Computed values

Calculations on Ag substituting for Zn (site 4 of 6) in MgZn3S2Se2 [P3m1] (1 in 18) with r2SCAN yield a lattice constant a of 3.951 Å, a lattice constant c of 26.08 Å, a mean distance from the doped site to its 4 nearest neighbours of 2.551 Å and a change in volume per atom of 0.555 %.

Calculations on Ag₂AlSc₂ [Cmmm, orthorhombic] with r2SCAN yield a lattice constant a of 4.426 Å, a lattice constant b of 13.93 Å, a lattice constant c of 3.138 Å, a density of 5.710 g/cm³, a mean distance to the nearest neighbour of 2.793 Å and a shortest distance between two atoms of 2.696 Å.

With r2SCAN, we obtain for Ge substituting for Al in BaZn3Al4 [P4/mmm] (1 in 16) a lattice constant a of 4.393 Å, a lattice constant c of 8.396 Å, a mean distance from the doped site to its 9 nearest neighbours of 2.888 Å and a change in volume per atom of 0.214 %.

Calculations on alpha-potassium tetrabromozincate with PBEsol yield a lattice constant a of 7.227 Å, a lattice constant b of 7.382 Å and a lattice constant c of 9.037 Å. In the lab, it shows a = 7.215, c = 9.188 Å (X-ray diffraction, on the paper's own axes).

With PBEsol, we obtain for a Si-for-O substitution (Si_O) (next to 4 Gd) in pyrochlore gadolinium stannate (1 out of 28) a lattice constant a of 10.57 Å, a mean distance from the doped site to its 4 nearest neighbours of 2.524 Å and a change in volume per atom of 3.326 %.

Calculations on Ti substituting for Cu in CuO [P42/mmc] (1 in 16) with r2SCAN yield a lattice constant a of 2.892 Å, a lattice constant c of 5.201 Å, a mean distance from the doped site to its 4 nearest neighbours of 1.930 Å and a change in volume per atom of 1.354 %.

Calculations on a Sc-for-Pt substitution (Sc_Pt) in Cu3Au-type Cu₃Pt (1 out of 8) with r2SCAN yield a lattice constant a of 3.698 Å, a mean distance from the doped site to its 12 nearest neighbours of 2.647 Å and a change in volume per atom of 1.183 %.

With r2SCAN, we obtain for a Zn-for-Mg substitution (Zn_Mg) (site 2 of 3) in Ba₂Ga₃InMg₄ [P4̄m2, tetragonal] (1 out of 16) a lattice constant a of 4.778 Å, a lattice constant c of 11.67 Å, a mean distance from the doped site to its 4 nearest neighbours of 2.673 Å and a change in volume per atom of -1.167 %.